First-principles data

Crystal	Symmetry	System	Functional	Remark	Result	experimental value
tetragonal CrW	#129	(001)-oriented surface, film thickness 6.0 Å	PBEsol+DMFT	-	maximum long-time d-shell magnetic moment in the paramagnetic phase 0.186 Bohr magnetons; instantaneous d-shell moment (maximum over sites) 1.874 Bohr magnetons; effective mass enhancement 1.106	-
TiSe2	R-3m	-	HSE06+D3(BJ)	-	calculated energy gap 0.00 eV	TiSe2 (1T, normal (undistorted) phase, P-3m1): band gap = 0.08 eV (single crystal, ARPES)
hexagonal InTi2N	#194	hydrogen replacing nitrogen, on 1 of 8 sublattice sites	DFT-r2SCAN	-	ΔE_sub 3.99 eV	-
tetragonal RhLaP	#109	strontium replacing lanthanum, on 1 of 10 sublattice sites	DFT-r2SCAN	-	DOS near E_F (about ±0.4 eV) 0.547 states/eV per atom	-
trigonal Mo2TaN3	#162	(10-10)-oriented surface, film thickness 8.6 Å	DFT-r2SCAN	-	DOS near E_F (about ±0.2 eV) 0.494 states/eV per atom	-
trigonal As	#164	free-standing 2D crystal, 2L	r2SCAN+D4	-	cleavage energy 0.26 J m⁻²	-
monoclinic GaRhLa2	#11	(010)-oriented surface, film thickness 3.9 Å	DFT-r2SCAN	-	work function 3.02 eV	-
cubic BiInRh	#216	copper replacing rhodium, on 1 of 8 sublattice sites	PET-OMat-S (machine-learned potential)	-	ΔE_sub 0.55 eV	-
trigonal AlAgS2	#156	zirconium replacing silver, on 1 of 9 sublattice sites	DFT-r2SCAN	-	a 3.515 angstrom; lattice constant c 6.956 angstrom; doped-site bond distance d_avg, averaged over the 4 nearest neighbours 2.660 angstrom; per-atom volume change ΔV/V_0 1.417 %	-
Hf3ZrCl8	Cm	-	MACE-MPA-0+D3(BJ) (machine-learned potential)	doubtful: it relaxed to a cell whose proportions differ from the given one's by over 8%	incompressibility 41 GPa	-
orthorhombic InSn2SbTe5	#36	free-standing 2D crystal, 1 ML	rVV10	-	formation energy from the elements -0.09 eV per atom	-
AsSe2	C2/m	sheet, 3 layers	rVV10	-	ionization energy 5.20 eV	-